Calculated properties

PBE gives Zr₂NSe (No. 166) (remark: doubtful: it includes the strain energy of another functional's geometry) a ΔEf of -1.42 eV atom⁻¹.
Measurements on PdS (P42/m) find a volume of 17.08 Å³/atom (diffraction). LAK predicts that palladium sulfide (No. 194) has an average volume per atom of 17.3 Å3/atom.
PBEsol predicts that Mg₂SiMoO₇ (No. 8) has an average volume per atom of 12.0 Å3/atom.
PET-MAD-S 1.6 (machine-learned potential) gives rubidium graphite (No. 191) (+1% biaxial strain in the (0001) plane) an average volume per atom of 13.7 Å3/atom.
PBEsol predicts that BaPbZr₂O₆ (No. 38) (-3% biaxial strain in the (100) plane) has a strain-induced change in total energy of 29.45 meV per atom and an avg. in-plane stress (+ = tension) of -11.32 GPa.
As measured, unstrained MoTe2 (P63/mmc) has a volume of 24.96 Å³/atom (diffraction). rev-vdW-DF2 predicts that 2H-molybdenum ditelluride (No. 194) (+2% biaxial strain in the (0001) plane) has an average volume per atom of 26.1 Å3/atom.
r2SCAN predicts that antiperovskite Sr₃NSb (No. 221) (remark: without LO-TO splitting) has a highest Γ-point phonon frequency of 250 cm-1.
Measurements on GeF2 (P212121) find a density of 3.64 g/cm³ (orthorhombic, 298 K). PBEsol predicts that GeF2 (P212121) has a theoretical density of 3.777 g/cm3, a mean nearest-neighbour (NN) spacing of 1.887 angstrom and an average Ge-site bond length (4 nearest neighbors) of 2.059 angstrom.
HSE06@PBE gives GeSiO4 (P21212) (-1.2% biaxial strain in the (100) plane) a calculated band gap Eg of 5.59 eV.
PBEsol predicts that ordered In₀.₅Al₀.₅N (No. 156) (+1% biaxial strain in the (0001) plane) has a lattice strain Δd/d0 of the (0001) planes of -0.588 %.
PBE gives a sheet of IrMoO4 a N(E) within ~0.2 eV of EF of 0.425 states/eV per atom.
HSE06@PBE predicts that lead zirconate (No. 38) (+1.6% biaxial strain in the (001) plane) has a calculated band gap Eg of 3.66 eV.
PBEsol gives ordered Hf₀.₂₅Ti₀.₇₅O₂ (No. 8) (+3.6% shear strain between [001] and [010]) a calculated lowest direct bandgap of 3.021 eV.
r2SCAN gives TiZrC2 (P4/mmm) a c33 of 492.6 GPa, a c44 of 172.9 GPa, a Poisson's ratio (Voigt–Reuss–Hill average) of 0.203, an isotropic aggregate VP of 9.043 km/s, a polycrystalline shear wave velocity of 5.521 km/s and an elastic Debye temperature θD of 799.2 K.
SCAN predicts that barium manganate(V) (No. 166) has a largest single-site spin moment (m_max) of 1.605 μ_B.
r2SCAN predicts that TiTaWN3 (Pm) (at 1.5 GPa) has a N(E) within ~0.4 eV of EF of 0.177 states/eV per atom.